Within DFT (PBEsol), a nanosheet of SnZrF6 (in-plane strain: +0.5%, biaxial) is found to have a computed E_g^dir of 4.968 eV.

Within DFT (PBEsol), BaAg5 (space group P6/mmm) (-0.8% isotropic strain within the (0001) plane) is found to have a cell parameter a of 5.687 Å, a c of 4.605 Å, a ρ of 8.714 g/cm³, a nearest-neighbor distance averaged over all atoms of 2.904 Å, a shortest Ba–neighbor distance in the first coordination shell of 3.283 Å and a longest Ba bond length in the first coordination shell of 3.659 Å. When unstrained BaAg5 (D2d, P6/mmm) is measured, a = 5.71, c = 4.64 Å.

Within revPBE, GeS (space group P63mc) (remark: doubtful: it includes the strain energy of another functional's geometry) is found to have a ΔH_f of -0.1 eV/atom. When GeS (Pnma) is measured, the formation enthalpy is -69 kJ/mol, or -0.358 eV/atom (298 K).

Within DFT (PBE), half-Heusler ZrCoBi is found to have a lowest zone-center optical phonon frequency (negative if imaginary) of 170.2 cm^-1, a mean high-frequency relative permittivity of 20.85, a directionally averaged long-wavelength refractive index of 4.566 and a birefringence n_∥ − n_⊥ relative to the optic axis of 0.000.

LaFeAl2O6 (space group I-42m) was studied in DFT (PBEsol) (remark: not the ground state), where its electron effective mass m* equals 1.97 m_e.

Hf5C2N3 (space group C2/m) (-4.5% isotropic strain within the (001) plane) was studied in DFT-LDA, where its average DOS within approximately ±0.2 eV of the Fermi level equals 0.213 states/eV per atom, its strain-induced change in total energy equals 103.5 meV per atom and its avg. in-plane stress (+ = tension) equals -34.14 GPa.

WMoO6 (space group Pmm2) (+2% biaxial strain in the (010) plane) was studied in DFT (PBEsol), where its cell volume per atom equals 14 Å3/atom.

Within DFT (PBE), TaWMo2Ge4Si4 (space group Imm2) (pressurized to 10 GPa) is found to have a cell volume per atom of 14 Å3/atom.

Within EAM (force field), CsCl-type NiAl (+2% axial strain along [110] at fixed cross-section) is found to have a strain-induced change in total energy of 3.863 meV per atom and a uniaxial normal stress (compression negative) of 5.315 GPa.

RuNiSi2 (space group P21) (-0.8% isotropic strain within the (100) plane) was studied in DFT-LDA (remark: without LO-TO splitting), where its ω_max(Γ) equals 450 cm^-1.

Within MACE-MPA-0 (machine-learned potential), WTiSi2 (space group Pmc21) (under uniaxial strain of +2% in the [001] direction) (remark: doubtful: it relaxed to a cell whose proportions differ from the given one's by over 8%) is found to have a strain-induced change in total energy of 1.992 meV per atom and a uniaxial normal stress (compression negative) of 2.247 GPa.

Pb2TiSnO6 (space group Amm2) ([001]–[010] shear strain: +4.5%) was studied in PBEsol+U (remark: doubtful), where its harmonic mean of the directional hole effective masses equals 0.724 m_e.

W3MoSe6Te2 (space group Pmm2) (under uniaxial strain of +1% in the [001] direction) was studied in PBE+D3(BJ) (remark: doubtful), where its harmonic mean of the directional hole effective masses equals 1.020 m_e.

ZrS2 (space group P21/c) (-0.75% uniaxial strain along [001]) was studied in HSE06@PBE, where its computed E_g^dir equals 1.974 eV.

Within GW (G0W0 from PBE), tetragonal GeO2 (pressurized to 8 GPa) is found to have a computed VBM–CBM gap of 4.6 eV. When GeO2 (rutile, P42/mnm) at ambient pressure is measured, the band gap is 4.68 eV (10 K, optical absorption).

Hf5Nb3C8 (space group P4/mmm) (+0.75% biaxial strain in the (100) plane) was studied in DFT-LDA, where its average DOS within approximately ±0.4 eV of the Fermi level equals 0.251 states/eV per atom.